crystal; space group; system; experiment; theory; remark; result
ZnSnCl6; P312; -; -; GGA-PBEsol; -; energy of formation -0.96 eV/atom
HfZrNiCo; F-43m; -; -; MACE-MPA-0 (machine-learned potential); -; lowest optical phonon at the zone centre (negative if imaginary) 50.63 cm⁻¹
MnFe3Co3Pt; P4mm; -2% biaxial strain in the (001) plane; -; GGA-PBEsol; not the ground state; volume 11.4 Å³/atom
scheelite-type PbWO4; -; ε_[001] = +1%, uniaxial; unstrained PbWO4 (I41/a): volume 15.04 Å³/atom (290 K, diffraction); SevenNet-l3i5 (machine-learned potential); -; volume 15.8 Å³/atom
FeCo2Si; P4/mmm; -; FeCo2Si (L2_1 full Heusler, Fm-3m): ordered moment 2.6 μB (for Fe, 300 K, XMCD at L2); OFR2; -; "density of states within about 0.2 eV of the Fermi level 0.471 states/eV per atom; mean Fermi velocity 3.735 10⁵ m/s; spin polarisation near the Fermi level -23.51 %; largest spin moment on one atom 2.750 μB"
KOsAlH6; P312; -; -; r²SCAN; -; mean electron mass 0.88 m_e
AgCo4MnSe8; F-43m; -; -; sX-LDA; -; theoretical band gap 0.00 eV
CN; P-6m2; -; -; GGA-PBEsol; -; volume 5.8 Å³/atom